First-principles data

crystal	symmetry	system	theory	remark	average volume per atom [Å^3/atom]	lab value
Pt₂SnS₂Se₄	P3m1	+1.5% uniaxial strain along [0001]	r²SCAN+D3(BJ)	-	22.1	-
sodium tantalum niobium oxide (Na₂TaNbO₆)	R3	-	DFT-r2SCAN	-	11.9	-
Al2SiO5	Pnnm	at 16 GPa	rigid-ion Morse (force field)	-	9.7	Al2SiO5 (Pnnm) at ambient pressure: volume = 10.71 Å³/atom (295 K, diffraction)
AgPS	Pnma	-	DFT-HSE06	-	20.9	-
InGaZnO4	R3m	-1.5% biaxial strain in the (11-20) plane	DFT-r2SCAN	-	11.6	-
CuFeNi4	Pmmm	-	DFT-PBEsol	-	10.7	-
copper bismuth telluride (Cu₃BiTe₄)	I-42m	-	DFT-r2SCAN	-	28.6	-
BI3	P63/m	at 2 GPa	r²SCAN+D3(BJ)	-	33.1	BI3 (P63/m) at ambient pressure: volume = 38.48 Å³/atom (diffraction)
Pd₇Ni intermetallic	Fm-3m	spins ferromagnetic	DFT-PBEsol	-	14.1	-
barium strontium niobium oxide (Ba₃SrNb₂O₉)	P-3m1	+2.4% uniaxial strain along [11-20]	MACE-MPA-0 (machine-learned potential)	-	16.5	unstrained Ba3SrNb2O9 (P63/mmc): volume = 16.33 Å³/atom (diffraction)
hafnium titanium zirconium silicide (HfTiZr₄Si₄)	P4/m	+1% biaxial strain in the (001) plane	r²SCAN+SOC	-	18.3	-
Ag₂SrGeS₄	Pmn2₁	+3% biaxial strain in the (100) plane	PET-OMat-S+D3(BJ) (machine-learned potential)	doubtful: it relaxed to a cell whose proportions differ from the given one's by over 8%	24.0	-
Cd₅Hg₃S₇Se	P3m1	-	DFT-r2SCAN	-	26.1	-
Zr₃Ni₄Zn₂ intermetallic	C2/m	-	MACE-MPA-0 (machine-learned potential)	-	15.5	-
Y₂Cr₃Al intermetallic	R-3m	-	DFT-r2SCAN	doubtful: a missing or small moment may come from starting with too little spin, or none	17.3	-
Sb2Au2Sn	P3m1	-	DFT-PBEsol	-	24.3	-
La₃RuSn intermetallic	Pm-3m	at 2 GPa	DFT-r2SCAN	-	31.0	-
manganese nitride (Mn₄N)	Pm-3m	+1.5% biaxial strain in the (110) plane	DFT (LDA)	-	9.9	unstrained Mn4N (Pm-3m): volume = 11.57 Å³/atom (diffraction)
B2S2O9	C2	-	r²SCAN+D3(BJ)	-	10.5	-
Al₄GaBP₆	Cm	+1% uniaxial strain along [010]	GFN1-xTB (tight binding)	-	20.0	-
MoSiO₂	P3m1	at 2 GPa	rev-vdW-DF2	-	11.3	-
gold copper lead telluride (Au₂CuPbTe₄)	I-42m	-	DFT-PBEsol	-	30.4	-
iron bismuth lead oxide (FeBi₂PbO₆)	R3	R3 order with 42% unlike pairs	DFT-r2SCAN	-	14.2	-
Nb	Pm-3n	-	GFN1-xTB (tight binding)	-	20.1	Nb (Im-3m): volume = 18.56 Å³/atom (diffraction)